Q: What does PBEsol give for Ca2InLi (Fm-3m, #225)?
A: The volume is 27.7 Å³ per atom.

Q: What does r2SCAN give for InLa2 (P6_3/mmc, #194) (+1% biaxial strain in the (0001) plane)?
A: The volume is 33.3 Å³ per atom.

Q: What does MACE-MPA-0 (machine-learned potential) give for K3Nb2O9Ta (Cm, #8) (-1% biaxial strain in the (100) plane)?
A: The volume is 13.3 Å³ per atom.

Q: What does PBEsol give for HfO9Pb3Zr2 (Cmmm, #65)?
A: The volume is 14.1 Å³ per atom.

Q: What does PET-OMAD-S (machine-learned potential) give for Cd3Se2SnTe2 (C2/m, #12)?
A: The volume is 25.5 Å³ per atom.

Q: What does LDA give for rock salt tin monoarsenide (Fm-3m, #225)?
A: The volume is 22.7 Å³ per atom.

Task: estimate the rigid-ion Morse (force field) result for ordered Mg0.375Zn0.625O (P3m1, #156).
Answer: volume 11.8 Å³ per atom

Q: What does r²SCAN+D3(BJ) give for ordered Ge0.25Si0.75O2 (P3, #143) (at 6 GPa)?
A: The volume is 14.3 Å³ per atom.

Task: estimate the SevenNet-0 (machine-learned potential) result for Mn6N2PtRu (P4/mmm, #123) (-1% biaxial strain in the (110) plane).
Answer: volume 11.2 Å³ per atom

Q: What does revPBE give for rhombohedral potassium metaniobate?
A: The volume is 13.8 Å³ per atom.
In experiments on KNbO3 (P4mm), the volume is 12.98 Å³/atom (diffraction).

Q: What does PET-OMat-S (machine-learned potential) give for Bi2SbTe3 (P-3m1, #164) (remark: doubtful: it relaxed to a cell whose proportions differ from the given one's by over 8%)?
A: The volume is 32.0 Å³ per atom.

Q: What does rev-vdW-DF2 give for PbSSnTe (Pmn2_1, #31)?
A: The volume is 29.5 Å³ per atom.

Q: What does PBE give for thortveitite-type magnesium diarsenate (-1.5% biaxial strain in the (010) plane)?
A: The volume is 12.1 Å³ per atom.
Experimentally, unstrained Mg2As2O7 (C2/m) has a volume of 11.77 Å³/atom (diffraction).

Task: estimate the PET-OMat-S (machine-learned potential) result for Ge2Sn2S3Se (Pm) (at 6 GPa).
Answer: volume 21.3 Å³ per atom

Q: What does r2SCAN give for CGe4HfSi4 (R3m, #160) (at 7.5 GPa)?
A: The volume is 17.8 Å³ per atom.

Q: What does PBE give for niobium monoarsenide (NbAs) (Fm-3m, #225)?
A: The volume is 18.4 Å³ per atom.
Measurements on NbAs (I41md) find a volume of 17.39 Å³/atom (diffraction).

Q: What does PBE give for rock-salt SnTe (Fm-3m)?
A: The volume is 32.7 Å³ per atom.
Experiment gives SnTe (Fm-3m) a volume of 31.55 Å³/atom (diffraction).

Q: What does PET-OMat-S (machine-learned potential) give for ordered HgS0.125Te0.875 (Pmmm, #47)?
A: The volume is 28.4 Å³ per atom.

Q: What does PET-OMAD-S (machine-learned potential) give for Al6Se7 (P21/m)?
A: The volume is 20.5 Å³ per atom.

Q: What does PBE give for ScSn2 (I4_1/amd, #141)?
A: The volume is 23.9 Å³ per atom.

Q: What does r2SCAN give for ordered Sc0.125Ga0.5Al0.375N (Pm, #6) (-2% uniaxial strain along [100])?
A: The volume is 11.3 Å³ per atom.

Task: estimate the r2SCAN result for B8FeMg3 (Cmmm, #65) (remark: doubtful).
Answer: volume 9.1 Å³ per atom

Q: What does BLYP give for IrPtW6 (P4/mmm, #123)?
A: The volume is 16.4 Å³ per atom.

Task: estimate the AM05 result for ordered Cs0.5Rb0.5Cl (P4/mmm, #123).
Answer: volume 33.7 Å³ per atom

Task: estimate the PBEsol result for SrAl2ZrO6 (R32) (at 16 GPa).
Answer: volume 9.4 Å³ per atom

Q: What does PBE+D3 give for ordered AlP0.5As0.25Sb0.25 (Pmm2, #25)?
A: The volume is 23.3 Å³ per atom.

Q: What does r²SCAN+SOC give for HfTi2N3 (C2/m)?
A: The volume is 10.2 Å³ per atom.

Q: What does SCAN give for AgAlMo12Pt2 (P2/m, #10)?
A: The volume is 15.3 Å³ per atom.

Task: estimate the rigid-ion Morse (force field) result for ordered Sn0.5Si0.5O2 (P2_1/c, #14).
Answer: volume 10.1 Å³ per atom

Q: What does PBE give for zinc-blende GaAs (F-43m) (+1% uniaxial strain along [110])?
A: The volume is 24.1 Å³ per atom.
When unstrained GaAs (F-43m) is measured, the volume is 22.59 Å³/atom (diffraction).

Q: What does PBEsol give for Fe2PdPt (Cmmm, #65) (at 2 GPa)?
A: The volume is 13.3 Å³ per atom.

Task: estimate the PBE result for tetragonal SRO327.
Answer: volume 13.4 Å³ per atom
In experiments on Sr3Ru2O7 (I4/mmm), the volume is 12.96 Å³/atom (diffraction).